Crystal & Symmetry & System & Functional & Result & experimental value \\
\hline
Bi3SbO7 & P-1 & - & HSE06 hybrid DFT & theoretical widest gap near the Fermi level 3.641 eV; theoretical gap between filled and empty levels 3.641 eV & band gap = 2.71 eV (powder, UV-vis diffuse reflectance) \\
MgScGaS4 & Imma & O substituting for S (next to 1 Ga, 1 Mg and 2 Sc), 1 in 16 & LC-ωPBE & theoretical widest gap near the Fermi level 6.290 eV; theoretical gap between filled and empty levels 6.290 eV & - \\
Mg2SiO4 & Cmc21 & Co_Mg (4-fold site), 1 in 12 & DD-RSH-CAM & theoretical widest gap near the Fermi level 8.500 eV; theoretical gap between filled and empty levels 8.500 eV; net spin moment of the cell 3 μB; largest spin moment on one atom 2.785 μB & undoped Mg2SiO4 (forsterite, Pnma): optical gap = 7.5 eV (single crystal, onset of absorption, possibly excitonic, band gap may be higher, optical transmission) \\
InSnI3 & Cmcm & S_I (site 2 of 2), 1 in 18 & DD-r2SCANH & theoretical widest gap near the Fermi level 1.347 eV; theoretical gap between filled and empty levels 1.347 eV; net spin moment of the cell 1 μB; largest spin moment on one atom 0.320 μB & - \\
Ag2BiAlS4 & Pmn21 & P_S (site 1 of 3), 12.5% P & r2SCAN+D4 & theoretical widest gap near the Fermi level 1.183 eV; theoretical gap between filled and empty levels 0.000 eV & - \\
HfGe3O8 & P2/m & v_O⁰ (site 1 of 4), 48-atom cell & TASK & theoretical widest gap near the Fermi level 2.183 eV; theoretical gap between filled and empty levels 2.183 eV & - \\
orthorhombic Cd2SnO4 & - & Ag_Cd, 1 in 8 & HSE06 hybrid DFT & theoretical widest gap near the Fermi level 1.709 eV; theoretical gap between filled and empty levels 1.709 eV; net spin moment of the cell 1 μB; largest spin moment on one atom 0.485 μB & - \\
BaGaBO3F2 & P63/m & Zn_Ga, 1 in 6 & DD-RSH-CAM & theoretical widest gap near the Fermi level 7.142 eV; theoretical gap between filled and empty levels 0.000 eV; net spin moment of the cell 1 μB; largest spin moment on one atom 0.260 μB & - \\